First-principles data

At the CHGNet 0.3.0+D3(BJ) (machine-learned potential) level, MoSSe (Cm, #8) ((100) in-plane biaxial strain of +0.75%) (remark: without LO-TO splitting) shows a highest zone-center phonon frequency of 386 cm⁻¹. In experiments on MoSSe (P3m1), the highest zone-centre phonon is 442 cm⁻¹ (film, 1 layer, 10 K, Raman).

At the DFT (r2SCAN) level, Pt2CdB (P-3m1, #164) (remark: doubtful: it relaxed to a cell whose proportions differ from the given one's by over 8%; without LO-TO splitting) shows a highest zone-center phonon frequency of 475 cm⁻¹.

According to DFT (r2SCAN), MgSe (P3m1, #156) (remark: without LO-TO splitting) has a highest zone-center phonon frequency of 332 cm⁻¹.

At the SevenNet-0 (machine-learned potential) level, ZnSnSe3 (R-3, #148) (remark: without LO-TO splitting) shows a highest zone-center phonon frequency of 205 cm⁻¹.

According to DFT (PBEsol), Ga3Al2AsSb4 (R3m, #160) (remark: without LO-TO splitting) has a highest zone-center phonon frequency of 326 cm⁻¹.

At the hybrid DFT (HSE06) level, AgCu2Bi (Pmmn, #59) (remark: without LO-TO splitting) shows a highest zone-center phonon frequency of 179 cm⁻¹.

According to PET-OMAD-S (machine-learned potential), CSi9 (I-4, #82) (remark: without LO-TO splitting) has a highest zone-center phonon frequency of 684 cm⁻¹.

According to MACE-MPA-0 (machine-learned potential), Ti6CoSe2 (P-62m, #189) (remark: without LO-TO splitting) has a highest zone-center phonon frequency of 245 cm⁻¹.

According to PET-OMAD-S (machine-learned potential), SrCaAuSb (F-43m) (+1.5% uniaxial strain along [100], other dimensions held) (remark: without LO-TO splitting) has a highest zone-center phonon frequency of 152 cm⁻¹.

According to DFT (r2SCAN), Sr2SeTe (P4/mmm, #123) (remark: without LO-TO splitting) has a highest zone-center phonon frequency of 152 cm⁻¹.

According to DFT (r2SCAN), BaAu2 (P6/mmm, #191) (constrained to the BaCu2 lattice) (remark: without LO-TO splitting) has a highest zone-center phonon frequency of 212 cm⁻¹.

At the rev-vdW-DF2 level, CaNa2S2 (P-3m1, #164) (remark: without LO-TO splitting) shows a highest zone-center phonon frequency of 248 cm⁻¹.